| compound | symmetry | system | theory | result | experiment |
|---|---|---|---|---|---|
| monoclinic SSe3Sn4 | Pm | - | GLLB-SC | calculated bandgap 1.26 eV | SSe3Sn4 (alloy, Pnma): band gap 0.99 eV (77 K) |
| alpha-Zr | P63/mmc | - | DFT (r2SCAN) | K0 95 GPa | bulk modulus 94.5 GPa (adiabatic, ultrasonics) |
| trigonal HfS4Sn | P3m1 | +2% (0001) biaxial strain, out-of-plane dimension fixed | GW (G0W0@LDA) | calculated bandgap 1.99 eV | - |
| α-I3InO9 | - | - | DFT (PBE) | density 4.759 g/cm^3; average nearest-neighbor distance 1.858 Å; cell parameter a 9.670 Å; unit cell dimension c 5.511 Å; ⟨dNN⟩ (In site, 6-fold coordination) 2.186 Å | a = 9.541, c = 5.266 Å (293 K, diffraction) |
| monoclinic Sb2Se5Sn2 | Cm | +0.8% equibiaxial strain in (001) | DFT (PBEsol) | mean biaxial stress (tension positive) 0.769 GPa | - |
| NaNdZr2O6 | Fm-3m | at 10 GPa | DFT (PBE) | net magnetic moment μ 0.30 μB/atom | - |
| α-GeS | - | +1% uniaxial deformation along [010] | rev-vdW-DF2 | longest Ge–X distance (X = first-shell neighbor) 2.477 Å; average Poisson strain -0.455 % | - |
| rocksalt GdP | - | - | LDA (VWN) | net magnetic moment μ 3.49 μB/atom | - |